Simulation summary

| crystal | symmetry | case | theory | remark | result | expt. |
|---|---|---|---|---|---|---|
| fcc Co | - | (111)-oriented surface, 8.1 Å film | r²SCAN | - | net magnetic moment 1.80 μB per atom | - |
| AuIn2 | Fm-3m | - | r²SCAN | - | lattice constant a 6.571 Å | a = 6.51 Å (CaF2 type) |
| ordered Si2.5Ge1.5C | #119 | (100)-oriented surface, 5.4 Å film | LDA | - | density of states within about 0.2 eV of the Fermi level 0.409 states/eV per atom | - |
| ordered Ga0.2Al0.8As | #44 | neutral As vacancy (next to 2 Al and 2 Ga), 30-atom cell, from the pure elements | PET-OMat-S+D3(BJ) (machine-learned potential) | - | formation energy 3.43 eV | - |
| SiC2O6 | C222 | - | MACE-MPA-0 (machine-learned potential) | - | volume 10.2 Å³ per atom | - |
| PtNiGe2 | #11 | (010)-oriented surface, 7.3 Å film | r²SCAN+rVV10 | doubtful: it includes the strain energy of another functional's geometry | surface energy 1.67 J/m² | - |
| brookite TiO2 | - | - | MACE-MPA-0 (machine-learned potential) | - | volume 11.1 Å³ per atom | volume 10.72 Å³/atom (diffraction) |
| Ti4Al2CN | #164 | Fe incorporated on the Al sublattice, 1 in 8 | PBE | doubtful | density of states within about 0.4 eV of the Fermi level 0.566 states/eV per atom | - |
| HfSn2 | - | slab model of the (0001) surface, about 13 Å thick, with Pb for the outermost Sn | r²SCAN | - | work function 3.97 eV | - |
| Ag9In2Sn | #10 | neutral native Sn interstitial, 24-atom cell, from the pure elements | PBEsol | - | formation energy 2.63 eV | - |
| BiTaS2Se2 | #8 | free-standing 2D crystal, 2 layers | LDA | doubtful | work function 5.79 eV | - |
| ScTaFeCo | P4mm | (110) surface, 6.5 Å film | r²SCAN | doubtful | net magnetic moment 0.39 μB per atom | - |
| hcp Cd | #194 | (10-10)-oriented surface, 7.6 Å film | PBEsol | - | surface energy 0.51 J/m² | Cd (phase not stated): mean surface energy 0.67 J/m² (573 K) |
| ordered TiTa0.5Nb0.5Co6 | #139 | - | PBEsol | - | formation energy -0.27 eV per atom | - |
| Zr10Al3Sb3 | #189 | Ga incorporated on the Al sublattice, 1 in 6 | vdW-DF | - | density of states within about 0.4 eV of the Fermi level 0.659 states/eV per atom | - |
| GeZrO4 | #65 | (100)-oriented surface, 9.9 Å film | PBEsol | - | electron affinity 7.05 eV | - |
| MnP-type PtGe | Pnma | (100) surface, 8.6 Å film | PBEsol | - | density of states within about 0.2 eV of the Fermi level 0.448 states/eV per atom | - |
| ordered Sn0.5Ge0.5S0.5Se0.5 | #160 | - | HSE06@PBE | - | calculated band gap 0.29 eV | - |
| SrZrO3 | #74 | Hf incorporated on the Zr sublattice, 1 in 6 | HSE06@PBE | - | calculated widest gap near the Fermi level 5.484 eV; calculated gap between filled and empty levels 5.484 eV | - |
| Na2InAgH4O4 | #121 | - | PBE | doubtful: the cell and its end members may not have kept one structure | energy of mixing from NaInH2O2 and NaAgH2O2 in the C2 structure 13.08 meV/atom | - |
| CaF2-type NiSi2 | - | (110)-oriented surface, 13.5 Å film | PBE | - | mean distance to the nearest neighbour 2.322 Å; distance between the film's outermost nuclei 11.60 Å; shortest distance between two atoms 2.271 Å | - |
| La4Mn3FeSi4 | I-42m | - | PBEsol | - | density of states within about 0.4 eV of the Fermi level 0.968 states/eV per atom; spin polarisation near the Fermi level -40.45 %; largest spin moment on one atom 1.640 μB; energy of mixing from LaFeSi and LaMnSi in the P4/nmm structure 7.412 meV/atom | - |
| HfS3 | #11 | free-standing 2D crystal, 1 layer | PBE+D3(BJ) | - | cleavage energy 0.41 J/m² | - |
| Pb2HfRuO6 | #123 | - | MACE-MPA-0 (machine-learned potential) | - | formation energy -1.88 eV per atom | - |
| ordered W0.5Mo0.5S1.5Te0.5 | #156 | Se incorporated on the S sublattice (site 5 of 6), 1 in 18 | PBE+D3(BJ) | - | lattice constant a 3.240 Å; lattice constant c 24.92 Å; mean distance from the doped site to its 3 nearest neighbours 2.540 Å; change in volume per atom 0.571 % | - |
| ScAgP2S6 | #163 | La incorporated on the Sc sublattice, 1 in 4 | r²SCAN+D3(BJ) | - | lattice constant a 6.219 Å; lattice constant c 12.88 Å; mean distance from the doped site to its 6 nearest neighbours 2.906 Å; change in volume per atom 2.587 % | - |
| ZnSe | - | slab model of the (10-10) surface, about 14 Å thick, with Te for the outermost Se | PBEsol | - | electron affinity 3.88 eV | - |
| InAlN2 | I-42d | (110) surface, 8.3 Å film | HSE06 | - | electron affinity 3.92 eV | - |
| NbRu3 | #123 | Cu incorporated on the Ru sublattice (site 2 of 2), under -1.6% of biaxial strain in the (001) plane, 16.7% Cu | LDA | - | density of states within about 0.4 eV of the Fermi level 0.945 states/eV per atom | - |
| ordered Ga0.25Al0.75N | #156 | - | PBEsol | - | lattice constant a 3.130 Å; lattice constant c 10.08 Å | - |
| Sn2AsPCl2 | #6 | free-standing 2D crystal, 1 layer | rVV10 | - | cleavage energy 0.33 J/m² | - |
| CdHg3Zn2Te6 | #156 | neutral Zn vacancy (site 2 of 2), 36-atom cell, from the pure elements | optB86b-vdW | doubtful: it includes the strain energy of another functional's geometry | formation energy 1.79 eV | - |